Computed values

When monoclinic Cd3Hg8S4Te8W in No. 8 is calculated with r2SCAN+rVV10, the average volume per atom is 31.2 Å^3/atom.

We ran r2SCANh on rhombohedral Bi7Ca12Ge12O48Sb in No. 148 and found that its average volume per atom is 13.5 Å^3/atom.

We ran DFT (r2SCAN) on orthorhombic NbPRu in No. 62 and found that its average volume per atom is 14.1 Å^3/atom.

When hexagonal B3Pt7 in No. 186 is calculated with DFT (r2SCAN), the average volume per atom is 13.0 Å^3/atom.

When 2H-CuScO2 in P63/mmc is calculated with DFT (PBEsol), the average volume per atom is 12.5 Å^3/atom. Experimentally, it has a volume of 12.77 Å³/atom (100 K, diffraction).

When AgAlP2Se6 in C2 is calculated with HSE06+D3, the average volume per atom is 22.2 Å^3/atom.

We ran DFT (r2SCAN) on triclinic KLiO7S2 in No. 2 and found that its average volume per atom is 13.0 Å^3/atom.

When triclinic Cd16Mg7Se32VZn8 in No. 1 is calculated with r2SCAN+rVV10, the average volume per atom is 26.1 Å^3/atom.